Simulation summary

We ran r2SCAN+rVV10 on CaBiBrCl [R-3m] and found that its energy of formation is -1.86 eV per atom. When Li11Sr2O3N3 [P-6m2] is calculated with r²SCAN, the energy of formation is -1.18 eV per atom. We ran an optimally tuned hybrid with spin-orbit coupling on NaLiGeF6 [R3] and found that its computed band gap is 12.76 eV. When LiInO2 [I-42d] is calculated with PBE, the density is 4.78 g/cm³, the energy above competing phases is 39 meV/atom and the cohesive energy is 4.20 eV/atom. We ran PBE on A15 Mo3Os [Pm-3n] and found that its density is 12.77 g/cm³, its energy above competing phases is 24 meV/atom, its cohesive energy is 6.83 eV/atom and its states at Fermi level is 0.98 per eV per atom. As measured, it has a density of 13.1 g/cm³ (approximate). When Co3Si [Fm-3m] is calculated with r²SCAN, the largest atomic moment is 1.81 μB, the magnetisation is 1.18 T, the size of the spin polarisation at Fermi level is 53 % and the lead of parallel spins over the best other order is 131 meV per magnetic atom. When ordered Mg0.25Hg0.75Se [P-4m2] is calculated with r2SCAN+rVV10, the bulk modulus is 52 GPa. We ran PBE on AuIrF8 [P2_1] and found that its density is 4.41 g/cm³, its energy above competing phases is 11 meV/atom, its cohesive energy is 3.28 eV/atom and its states at Fermi level is 0.72 per eV per atom. When Ba3SbBr3 [Pm-3m] is calculated with r2SCAN+rVV10, the density is 4.19 g/cm³, the energy above competing phases is 69 meV/atom and the cohesive energy is 4.06 eV/atom. We ran HSE06 on NaInSe2 [R-3m] and found that its computed band gap is 1.83 eV. When Nb2CuGa3 [P6_3/mmc] is calculated with r²SCAN, the computed band gap is 0.00 eV. When Ni2InOF5 [I4_1md] is calculated with r2SCAN+U, the largest atomic moment is 1.76 μB, the magnetisation is 0.00 T and the lead of parallel spins over the best other order is -13 meV per magnetic atom. We ran r²SCAN on NiPtAs [P-62m] and found that its density is 12.58 g/cm³, its cohesive energy is 4.47 eV/atom and its states at Fermi level is 0.822 per eV per atom. When gamma-palladium chloride [P2_1/c] is calculated with HSE06+D3, the net moment is 0.00 μB per atom. When TlLaBr6 [R3] is calculated with r²SCAN, the volume is 37.9 Å³ per atom. When RbNa2P [Pmmn] is calculated with r2SCAN+rVV10, the volume is 29.3 Å³ per atom. We ran r²SCAN on RbLi(NO3)2 [Cm] and found that its energy of formation is -1.01 eV per atom. We ran HSE06 on manganese tetrafluoride (MnF4) [Fdd2] and found that its computed band gap is 3.97 eV. When LuCu2BS4 [I-42m] is calculated with HSEsol, the net moment is 0.00 μB per atom. When Ba4Cu2InVO10 [Fmm2] is calculated with HSE06, the computed least direct gap is 2.50 eV. When CsMnF6 [Pa-3] is calculated with r2SCAN+U (remark: the magnetic order is undecided), the largest atomic moment is 1.81 μB, the magnetisation is 0.17 T and the lead of parallel spins over the best other order is 1 meV per magnetic atom. When RbCoBr3 [Pm-3m] is calculated with r2SCAN+U, the net moment is 0.00 μB per atom. We ran r2SCAN+rVV10 on Th6O6Te5Cl2 [I4mm] and found that its energy above competing phases is 29 meV/atom. We ran r2SCAN+rVV10 on RbVCl3 [P6_3/mmc] and found that its Debye mean of the sound speeds is 1.63 km/s, its highest sound speed in any direction is 4.05 km/s, its lowest sound speed in any direction is 0.86 km/s, its acoustic impedance of a polycrystal is 10.6 MRayl and its least lattice thermal conductivity at 300 K by Cahill's model is 0.40 W/(m K). We ran HSE06 on MgGeP2 [I-42d] and found that its net moment is 0.00 μB per atom. We ran HSE06+D3 on rhombohedral BiAlO3 and found that its volume is 10.7 Å³ per atom. We ran r²SCAN on epsilon-thulium sesquisulfide and found that its volume is 24.1 Å³ per atom. Experiment gives it a volume of 24.11 Å³/atom (diffraction). When Ti3Ta2Al15 [I4/mmm] is calculated with PBE, the computed band gap is 0.00 eV. When Mo3Ru3H5 [P3m1] is calculated with r²SCAN, the density is 10.26 g/cm³, the energy above competing phases is -8 meV/atom, the cohesive energy is 4.35 eV/atom and the states at Fermi level is 0.37 per eV per atom. We ran r²SCAN on Hf3Ta3NiGa2 [P-62m] and found that its energy of formation is -0.34 eV per atom. We ran PBE on niobium oxydichloride (NbOCl2) [C2] and found that its volume is 24.4 Å³ per atom. When SrNiSi [P4/nmm] is calculated with r2SCAN+rVV10, the density is 4.18 g/cm³, the energy above competing phases is 40 meV/atom, the cohesive energy is 4.40 eV/atom and the states at Fermi level is 0.54 per eV per atom.